Bi2O6U (space group P-3m1, No. 164), under biaxial strain of +1% in the (0001) plane; r2SCAN; hole mass (harmonic mean over directions): 1.504 m_e; energy relative to the unstrained cell: 2.151 meV/atom; mean in-plane stress, positive in tension: 2.446 GPa
Cu4SSe3Te4Y4 (space group Pm, No. 6); r2SCAN; calculated band gap: 1.33 eV
BiI6InNa2 (space group R3, No. 146); r2SCAN; volume: 41.9 Å³ per atom
In2BiTe (space group R-3m); MACE-MPA-0 (machine-learned potential); bulk modulus: 39 GPa
Ge3SeTe2 (space group Pmmn, No. 59); BEEF-vdW; volume: 27.9 Å³ per atom
Ag3PtSc4 (space group P4/mmm, No. 123); PET-OMAD-S (machine-learned potential); shear modulus (Hill average): 36.07 GPa; Young's modulus (Hill average): 96.10 GPa; elastic constant C11: 125.0 GPa; elastic constant C12: 83.68 GPa; elastic constant C13: 80.97 GPa; elastic constant C33: 117.5 GPa
Ti5Te4 (space group I4/m), +0.8% biaxial strain in the (100) plane; PBEsol; volume: 20.8 Å³ per atom [experiment: unstrained Ti5Te4 (I4/m): volume 21.65 Å³/atom (diffraction)]
Au2SeW (space group R-3m, No. 166); vdW-DF3-opt2; density of states within about 0.2 eV of the Fermi level: 1.365 states/eV per atom; mean Fermi velocity: 2.359 10⁵ m/s
kotulskite (PdTe) (space group P63/mmc); PET-OMAD-S (machine-learned potential); elastic constant C44: 24.52 GPa; Poisson's ratio (Hill average): 0.397; longitudinal speed of sound in a polycrystal: 3.917 km/s; transverse speed of sound in a polycrystal: 1.617 km/s; elastic Debye temperature: 197.1 K [experiment: Debye temperature 213 K (NiAs-type hexagonal, single crystal, calorimetric, low-temperature specific heat)]
La2CdZnAs2O2 (space group P-4m2); MACE-MPA-0 (machine-learned potential); volume: 19.7 Å³ per atom
CaCdLa (space group I4mm, No. 107); PBEsol; elastic Debye temperature: 188.4 K
body-centered cubic lead; LDA (remark: doubtful: the cell is unstable against strain in DFT); elastic constant C11: 36.96 GPa; elastic constant C12: 58.31 GPa; elastic constant C44: 20.23 GPa
CaGa2MgMn (space group P4/mmm, No. 123); PET-OMat-S (machine-learned potential); elastic constant C11: 184.3 GPa; elastic constant C12: -3.98 GPa; elastic constant C13: -5.69 GPa; elastic constant C33: 134.2 GPa; elastic constant C44: -1.42 GPa
calcium thioaluminate (space group I4/m, No. 87); PBEsol; volume: 22.8 Å³ per atom
Fe2Se3Tl (space group Cmcm, No. 63), using the Fe2TlS3 cell parameters; r2SCAN; density of states within about 0.4 eV of the Fermi level: 0.661 states/eV per atom
AsIn3S3 (space group P2_1/m, No. 11); HISS+SOC; volume: 22.8 Å³ per atom